crystal	space group	case	lab value	method	remark	calculated energy band gap [eV]
zinc-blende titanium monocarbide	F-43m	-	-	rSCAN	-	0.70
CuGaCl4	Cmmm	-	-	HSE06	-	1.53
In2GaN3	P3m1	-	-	LDA	doubtful: the gap is so narrow that the bands may be crossed or inverted	0.06
RbMgF3 (rubidium magnesium fluoride)	Pm-3m	on the lattice of KMgF3	-	GW (G₀W₀@PBE)	-	11.86
Bi2TeSe	P3m1	+0.75% biaxial strain in the (0001) plane	-	PBE+D3(BJ)	doubtful: the gap is so narrow that the bands may be crossed or inverted	0.12
GaAlO3	R-3c	-	GaAlO3 (alloy, R-3c): band gap 6.45 eV (film, XPS energy-loss onset)	mBJ	-	5.05
TaWC2	C2/m	-2.25% biaxial strain in the (001) plane	-	WC	-	0.00
Pb2SnS2Se	I4mm	+1.5% uniaxial strain along [100]	-	PBE0	-	0.00
Ti3S2Se2Te2	C2/m	on the lattice of Hf3S2Se2Te2	-	rev-vdW-DF2	-	0.00
defect chalcopyrite cadmium indium telluride	-	+1.6% uniaxial strain along [001], other dimensions held	unstrained CdIn2Te4 (I-4): band gap 1.15 eV (indirect)	GGA-PBE	-	0.76
Co2PdNi2	R-3m	-	-	GGA-PBE	-	0.00
cubic barium tin oxide	-	-	band gap 3.1 eV (perovskite)	GW (G₀W₀@PBEsol)	-	1.48